Calculated properties

With r2SCAN, we obtain for orthorhombic In3Pd4Sr2 (Cmce) a computed band gap of 0.00 eV.
With HSE06 with spin-orbit coupling, we obtain for monoclinic Sb2AsS2 (C2/m) a computed band gap of 0.59 eV.
With HSE06, we obtain for trigonal Bi2Pb2Se5 (P-3m1) a computed band gap of 0.92 eV.
Calculations on tetragonal Mn2BaP2 (I4/mmm) with HSE06 yield a computed band gap of 1.03 eV.
Calculations on tetragonal Cu2As (P4/nmm) with r²SCAN+rVV10 yield a computed band gap of 0.00 eV.
With HSE06, we obtain for monoclinic Cu(NH3)2(C2N3)2 (P21/c) a computed band gap of 3.87 eV.
With rev-vdW-DF2, we obtain for orthorhombic ErAsTe (Pnma) (remark: 4f levels left out) a computed band gap of 0.25 eV.
With HSE06, we obtain for 3R-CuLaO2 a computed band gap of 3.88 eV.
Calculations on MnFeO3 (Ibca) with r²SCAN+U yield a computed band gap of 1.32 eV.
Calculations on monoclinic CdSbSe2Cl (C2/m) with HSE06 yield a computed band gap of 1.85 eV.
Experimentally, MgGeO3 (Pbca) has an optical gap of 5.68 eV (polycrystal, 295 K, diffuse reflectance). With DD-r²SCANH with spin-orbit coupling, we obtain for clinoenstatite-type MgGeO3 a computed band gap of 6.40 eV.
Calculations on triclinic Na4SiO4 (P-1) with GW (G0W0@r²SCAN) yield a computed band gap of 6.71 eV.